Q: What does DFT (r2SCAN) give for AuRhGeSeS$_3$ in C2/m?
A: The directionally averaged hole effective mass (harmonic mean) is 0.722 m_0 and the energy of mixing ΔE$_{mix}$ (reference states: AuRhGeS$_4$ and AuRhGeSe$_4$, both in space group Imma) is 6.510 meV atom⁻¹.

Q: What does DFT (r2SCAN) give for a sheet of Hf$_3$Zr$_2$S$_8$Te$_2$?
A: The calculated largest gap near E$_F$ is 0.328 eV and the calculated highest occupied to lowest unoccupied eigenvalue gap is 0.328 eV.

Q: What does r2SCAN+SOC give for Ti$_3$Rh(001) surface in Cmcm (slab thickness = 4.4 Å)?
A: The calculated band gap is 0.0 eV.

Q: What does DFT-PBEsol give for TiO2 in C2/c?
A: The average distance d$_{avg}$ from Ti to the 4 nearest atoms is 1.809 angstrom.

Task: estimate the r2SCAN+rVV10 result for a neutral Mn vacancy in Ca2MnSnSe4 in P2/m (32-atom cell) (remark: doubtful: the moment doesn't fit the electron count, so bands are partly filled on this k-mesh).
Answer: cell spin magnetic moment 13.13 Bohr magnetons and largest single-site spin moment (m$_{max}$) 4.591 Bohr magnetons

Task: estimate the hybrid DFT (HSE06) result for Ca2Ir2GeSi in P4mm.
Answer: D(E) averaged from about 0.4 eV below to about 0.4 eV above E$_F$ 0.388 states/eV per atom

Task: estimate the hybrid DFT (HSE06) result for MgCd$_2$HgTe$_4$(11$\bar{2}$0) surface in P3m1 (slab thickness = 6.9 Å).
Answer: electron affinity (EA) 3.5 eV

Q: What does DFT-PBEsol give for a neutral Br vacancy (site 1 of 3) in K2CuBr3 in Pnma (48-atom cell, from the pure elements)?
A: The defect formation energy is 3.8 eV.

Task: estimate the DFT (r2SCAN) result for ScAl$_2$Si(100) surface in I$\bar{4}$m2 (slab thickness = 3.9 Å).
Answer: surface energy σ 1.3 J m-2

Q: What does DFT-PBEsol give for a (100) film of ScZrIn (about 8 Å thick, with Ga for the outermost In)?
A: The D(E) averaged from about 0.2 eV below to about 0.2 eV above E$_F$ is 1.137 states/eV per atom.

Q: What does MACE-MPA-0 (machine-learned potential) give for NpCl$_3$ in P6$_3$/m?
A: The volume is 26 A^3/atom.
As measured, it has a volume of 25.36 Å³/atom (diffraction).

Task: estimate the DFT-PBEsol result for YAlCO in R-3m.
Answer: elastic tensor component C$_{13}$ 103.4 GPa, elastic tensor component C$_{33}$ 272.1 GPa, elastic tensor component C$_{44}$ 112.1 GPa, Poisson's ratio (Hill) 0.227, longitudinal wave speed c$_L$ in a polycrystal 8.226 km/s and polycrystalline shear wave velocity 4.886 km/s

Task: estimate the hybrid DFT (HSE06) result for Bi substituting for In (site 1 of 6) in AgIn6Au5Sn3 in P1 (1 in 12).
Answer: D(E) averaged from about 0.4 eV below to about 0.4 eV above E$_F$ 0.313 states/eV per atom

Q: What does DFT-PBEsol give for neutral platinum on the bismuth site (site 2 of 2) in PtPd$_{12}$Bi$_3$ in P4/mmm (pure-element reservoirs, 32-atom supercell)?
A: The defect formation energy is 1.1 eV.

Task: estimate the DFT (r2SCAN) result for ordered Mg$_{0.2}$Zn$_{0.8}$Zr(110) surface in P4/mmm (slab thickness = 9.4 Å).
Answer: surface energy σ 1.7 J m-2

Q: What does DFT (r2SCAN) give for AlBN2 in P-4m2?
A: The volume is 8 A^3/atom.

Q: What does DFT (r2SCAN) give for ZrRuFeSn in F-43m?
A: The volume is 16 A^3/atom.

Q: What does DFT-PBEsol give for WCo$_3$(100) surface in I4/mmm (slab thickness = 7.1 Å)?
A: The nearest-neighbor distance averaged over all atoms is 2.431 angstrom, the film thickness measured between the outermost atomic centers is 5.330 angstrom and the minimum distance between any two atoms is 2.401 angstrom.

Q: What does DFT-PBEsol give for neutral niobium on the molybdenum site in Nb$_2$MoSi$_2$ in P4/mbm (pure-element reservoirs, 30-atom supercell)?
A: The defect formation energy is -0.4 eV.

Task: estimate the hybrid DFT (HSE06) result for a barium-for-strontium substitution (9-fold site) in Sr$_2$Ir$_2$InSi in P4mm (1 of 8 replaced).
Answer: D(E) averaged from about 0.4 eV below to about 0.4 eV above E$_F$ 0.381 states/eV per atom

Task: estimate the SOGGA result for a chromium-for-molybdenum substitution in HfMoO$_4$ in I4$_1$/amd (1 of 4 replaced) (remark: doubtful: the run may have ended in a false, metastable or unconverged electronic or spin state).
Answer: cell spin magnetic moment 6 Bohr magnetons and largest single-site spin moment (m$_{max}$) 1.704 Bohr magnetons

Q: What does DFT (LDA) give for PbSnS$_2$(010) surface in C2/m (slab thickness = 10.3 Å) (remark: doubtful: it includes the strain energy of another functional's geometry)?
A: The surface energy σ is 0.5 J m-2.

Task: estimate the HSE06+D3(BJ) result for neutral selenium on the platinum site (site 2 of 2) in Zr$_2$Pt$_3$Se$_{10}$ in P$\bar{3}$m1 (45-atom simulation cell).
Answer: D(E) averaged from about 0.4 eV below to about 0.4 eV above E$_F$ 0.096 states/eV per atom

Q: What does DFT (r2SCAN) give for Mg$_5$In$_6$Al(001) surface in Immm (slab thickness = 6.8 Å)?
A: The D(E) averaged from about 0.2 eV below to about 0.2 eV above E$_F$ is 0.543 states/eV per atom.

Task: estimate the MACE-MPA-0 (machine-learned potential) result for a neutral ruthenium monovacancy in Ca$_3$Ru$_4$Ge$_4$ in I$\bar{4}$3m (pure-element reservoirs, 44-atom supercell).
Answer: defect formation energy 1.1 eV

Q: What does MACE-MPA-0 (machine-learned potential) give for neutral silver on the sulfur site (next to 2 Ag and 1 Sb) in AgSbS$_2$ in P$\bar{1}$ (pure-element reservoirs, 32-atom supercell)?
A: The defect formation energy is 1.8 eV.

Task: estimate the DFT (r2SCAN) result for Fe$_3$Co$_2$(101) surface in P4/mmm (slab thickness = 11.0 Å).
Answer: D(E) averaged from about 0.2 eV below to about 0.2 eV above E$_F$ 0.475 states/eV per atom, spin polarization around the Fermi energy -47.43 % and largest single-site spin moment (m$_{max}$) 3.252 Bohr magnetons

Task: estimate the hybrid DFT (HSE06) result for a gallium-for-mercury substitution in HgGeSe in P3m1 (16.7% Ga doping).
Answer: D(E) averaged from about 0.4 eV below to about 0.4 eV above E$_F$ 0.228 states/eV per atom

Q: What does MACE-MPA-0 (machine-learned potential) give for HfTaSi in I4/mmm (remark: without LO-TO splitting)?
A: The highest phonon wavenumber at q = 0 (without LO–TO splitting) is 343 cm^-1.

Task: estimate the mBEEF result for an aluminum-for-zinc substitution (site 1 of 2) in Au$_{10}$Zn$_2$Bi in P$\bar{1}$ (1 of 4 replaced).
Answer: D(E) averaged from about 0.4 eV below to about 0.4 eV above E$_F$ 0.315 states/eV per atom

Q: What does DFT (r2SCAN) give for Sc substituting for Zr in Zr2Pd9Ge in P4/mmm (1 in 4)?
A: The cell length a is 3.970 angstrom, the unit cell dimension c is 11.83 angstrom, the mean distance between the dopant and its 12 nearest neighbours is 2.816 angstrom and the change in average atomic volume is -0.362 %.

Task: estimate the rev-vdW-DF2 result for Ca$_8$La$_2$Y$_6$Te$_{15}$S in Cm.
Answer: D(E) averaged from about 0.4 eV below to about 0.4 eV above E$_F$ 0.425 states/eV per atom